Computed values

DFT (r2SCAN) predicts that tetragonal K3PtH6 (I4/mmm) has a calculated density of 3.38 g/cc, an energy above the convex hull of competing phases of 25 meV atom⁻¹ and an atomization energy per atom of 2.65 eV atom⁻¹. DFT (r2SCAN) predicts that tetragonal Yb2InGe2 (P4/mbm) has a net magnetization of 0.00 μB/atom. r2SCAN+rVV10 predicts that Cs2CuGeBr2Cl4 (I4/mmm) (no spin) has a calculated density of 4.38 g/cc, an atomization energy per atom of 3.21 eV atom⁻¹ and a density of states at the Fermi level of 0.126 per eV per atom. DFT (PBEsol) gives tetragonal SrLa5Cd2 (P4/mmm) an ωln of 5.8 meV, a clean-limit London penetration depth of 98 nm, a superconducting coherence length in the clean limit of 20 nm, a Fermi-surface variation of the superconducting energy gap Δ of 37 % and a twice the first moment of the Eliashberg function α²F(ω) of 67 meV². DFT (r2SCAN) gives TaGaAl2 (I4/mmm) a heat of formation of -0.35 eV atom⁻¹. r2SCAN+rVV10 predicts that hexagonal PbNbSe2 (P6_3/mmc) has a mean atomic volume of 24.2 Å3/atom. DFT (r2SCAN) predicts that Zr3Al (Pm-3m) has a mean atomic volume of 21.0 Å3/atom. Measurements on it find a volume of 21.18 Å³/atom (diffraction). DFT (r2SCAN) gives tetragonal PrSmO2Te (P4/nmm) (temperature: 300) a max. principal κL (300 K, BTE, r2SCAN) of 8.18 W/m·K, an average lattice thermal conductivity κL at 300 K without isotope scattering (Boltzmann transport equation, r2SCAN) of 6.41 W/m·K, a fractional four-phonon contribution to the inverse lifetime of heat-carrying phonons at 300 K from Boltzmann transport theory at the r2SCAN level of 11 % and a Λ50 at 300 K (phonon BTE, r2SCAN) of 12.0 nm. r2SCAN+rVV10 gives hexagonal Mo3Se2S4 (P-62m) a calculated EP at the smallest direct gap of 0.00 eV. HSE06+D3 predicts that monoclinic LaMg2I7 (P2_1/m) has a heat of formation of -1.41 eV atom⁻¹. r2SCAN, of the electrons alone, at long wavelengths gives cubic Ca4Ga3Al3O12Te (P-43n) a refractive index (RI) of 1.724 and a birefringence δ of 0.000. DFT (r2SCAN) predicts that BaZnAl2Si (I4mm) has a net magnetization of 0.00 μB/atom. DFT (r2SCAN) gives cubic AlP3 (Im-3) a mean atomic volume of 18.2 Å3/atom. DFT (r2SCAN) gives rhombohedral CaZrN2 (R-3m) a conduction-band density of states effective mass of 0.86 m_0, an effective electron mass mn* in the direction of lowest mass of 0.31 m_0, an electron effective mass in the heaviest direction of 0.32 m_0, a splitting between the lowest and next conduction bands at the conduction band minimum of 4.57 eV, a m*_DOS,h of 0.89 m_0 and a minimum eigenvalue of the hole effective-mass tensor of 0.43 m_0. DFT (r2SCAN) gives tetragonal scheelite BiVO4 an effective hole mass mh* along the direction of largest mass of 1.87 m_0, a splitting between the top two valence bands at the VBM of 0.75 eV, a smallest vertical gap to the next band up among states near the conduction band edge of 0.34 eV and a closest approach in energy of the top valence band to the next lower band around the VBM of 0.48 eV. PBEsol with the coupling to phonons gives hexagonal Ti2NbC3 (P6_3/mmc) a Sommerfeld constant γ of 10.92 mJ/(mol K²). r2SCAN+rVV10 predicts that orthorhombic RbKPdTe2 (Pmmn) has a mean atomic volume of 33.2 Å3/atom. DFT (r2SCAN) predicts that trigonal KPd3Bi4 (P-3m1) has a mean atomic volume of 27.1 Å3/atom. DFT (r2SCAN) predicts that tetragonal CeRuSi3 (I4mm) (remark: the magnetic order is undecided) has a net magnetization of 0.14 μB/atom. r2SCAN+D4 gives orthorhombic GaCl (Cmcm) a net magnetization of 0.00 μB/atom. DFT (r2SCAN) gives cubic Rb2NaLuF6 (Fm-3m) a mean atomic volume of 16.8 Å3/atom. a calculation of the electrons' pair interaction (RPA screening on LDA's bands, with Morel-Anderson retardation) gives AlB2-type BeB2 a Coulomb pseudopotential μ* for a phonon energy of 25 meV of 0.09. r2SCAN+rVV10 predicts that trigonal Mg2BiI (P-3m1) has a net magnetization of 0.00 μB/atom. DFT (r2SCAN) predicts that PdZr2SeS3 (Pm) has an effective hole mass mh* along the direction of largest mass of 2.89 m_0, a m*_DOS,h of 1.18 m_0, a splitting between the top two valence bands at the VBM of 0.08 eV and a closest approach in energy of the top valence band to the next lower band around the VBM of 0.08 eV. hybrid DFT (HSE06) predicts that orthorhombic Rb2CaS2 (Ibam) has a calculated smallest direct band-gap energy Eg,dir of 3.89 eV. r2SCAN, for the best-conducting or the mean polarisation gives rhombohedral CaAs9 (R-3m) an Epl of the lowest plasmon mode (best-conducting or average polarization) of 18.26 eV. r2SCAN+rVV10 predicts that triclinic BeF2 (P1) has a lowest Γ-point optical vibrational wavenumber of 34 cm-1 and a top of the phonon spectrum at Γ with the LO–TO correction applied of 984 cm-1. PBEsol with the coupling to phonons predicts that orthorhombic ZrBeB (Immm) has a Sommerfeld constant γ of 3.79 mJ/(mol K²). DFT (r2SCAN) gives ScTi2O3 (P-62m) a calculated electronic band gap of 0.00 eV. DFT (r2SCAN) gives Re2Pt (P63/mmc) a calculated electronic band gap of 0.00 eV. r2SCAN+rVV10 predicts that trigonal BaI2 (P-3m1) has a heat of formation of -1.99 eV atom⁻¹. Measurements on BaI2 (C23, Pnma) find a formation enthalpy of -605.4 kJ/mol (298 K). optB86b-vdW gives orthorhombic Ta2TcSbS6 (Amm2) a net magnetization of 0.00 μB/atom.